DFT results

ReIr3 in P63/mmc by DFT-PBEsol => lattice constant a 5.471 Å, lattice constant c 4.353 Å, density 22.45 g/cm³, mean distance to the nearest neighbour 2.687 Å
Sc5As4Se in Immm by DFT-PBEsol => volume 19.8 Å³/atom
PtCo2Ni2Si10 in R3m by DFT-PBEsol => volume 13.3 Å³/atom
Au5Ag in P-62m by HSEsol => density of states within about 0.2 eV of the Fermi level 0.230 states/eV per atom
ZrIrSi in P-62m by DFT-HSE06 => formation energy -1.13 eV/atom
Nb4ZnAlC2 in P-6m2 by PET-OMat-S (machine-learned potential) => shear modulus (Hill average) 85.31 GPa, Young's modulus (Hill average) 215.3 GPa, elastic constant C11 268.4 GPa, elastic constant C12 84.44 GPa, elastic constant C13 107.7 GPa, elastic constant C33 222.6 GPa
TaW4Cr4 in I4/mmm, at 12 GPa by PET-MAD-S 1.6 (machine-learned potential) => volume 13.5 Å³/atom
Pb2Cd2SnS5 in I4mm, -1% (110) biaxial strain by DFT-PBEsol => volume 22.7 Å³/atom
RuPt2AgAl4 in Pmmm by DFT (LDA) (remark: doubtful: it includes the strain energy of another functional's geometry) => formation energy -0.70 eV/atom
rhombohedral LaCrO3, +1.5% (10-10) biaxial strain by CHGNet 0.3.0 (machine-learned potential) => volume 12.3 Å³/atom; vs expt.: unstrained LaCrO3 (R-3c): volume 11.79 Å³/atom (diffraction)
B2 TiAu in Pm-3m, at a pressure of 5 GPa by DFT (LDA) => volume 15.8 Å³/atom; vs expt.: TiAu (Pm-3m) at ambient pressure: volume 17.23 Å³/atom (diffraction)
In3GaP3As in Cm by DFT-r2SCAN => onset of strong absorption (10 per μm) 2.196 eV, reflectance at 589 nm 34.44 %, refractive index at 589 nm 3.803, extinction coefficient at 589 nm 0.369, refractive index at 193 nm 1.356, extinction coefficient at 193 nm 2.633